First-principles data

formula; space group; case; method; remark; result; lab value
Zr6FeCu5; Immm; -; HSE; doubtful: it includes the strain energy of another functional's geometry; ΔE_f 0.0 eV per atom; -
InTi2N MAX phase; -; -2.4% [1-100] uniaxial strain; GGA-PBEsol; -; volume per atom 14 Å^3/atom; -
AlIn6Sb3As4; No. 160; -; GGA-PBEsol; doubtful; N(E) within ~0.4 eV of E_F 0.496 states/eV per atom; -
HfCuSi; P63/mmc; -; PET-OMat-S (machine-learned potential); -; ΔE_f -0.5 eV per atom; -
alpha-PbO2; Pbcn; -1.6% uniaxial strain along [100]; MACE-MPA-0 (machine-learned potential); -; volume per atom 14 Å^3/atom; unstrained PbO2 (Pbcn): volume = 13.49 Å³/atom (diffraction)
SnMo2S6; No. 164; -; PBEsol+DMFT; -; "largest long-lived d-shell local moment in the paramagnetic state 0.169 Bohr magnetons; largest instantaneous d-shell magnetic moment 1.829 Bohr magnetons; quasiparticle mass renormalisation 1.180"; -
Ga5AlAs4Sb2; P3m1; -; PET-OMat-S (machine-learned potential); -; "C44 27.15 GPa; isotropic Poisson ratio (VRH) 0.248; empirical-model Hv 4.907 GPa; polycrystalline P-wave velocity 4.440 km/s; transverse wave speed c_T in a polycrystalline solid 2.569 km/s; Θ_D (elastic) 287.2 K"; -
Pd4Co3Fe2; No. 12; -; SevenNet-0 (machine-learned potential); "doubtful: it relaxed to a cell whose proportions differ from the given one's by over 8%; without LO-TO splitting"; highest phonon wavenumber at q = 0 (without LO–TO splitting) 210 cm^-1; -
AuRbC2; No. 123; -; HSE; -; "C33 368.0 GPa; C44 1.33 GPa; isotropic Poisson ratio (VRH) 0.290"; -
Mo4W3; No. 42; at p = 4 GPa; GGA-PBEsol; -; N(E) within ~0.2 eV of E_F 0.575 states/eV per atom; -
Sc2Te2S; No. 166; -; LDA; -; N(E) within ~0.2 eV of E_F 0.120 states/eV per atom; -
InY2C; No. 194; -; r²SCAN; -; compression modulus 72 GPa; -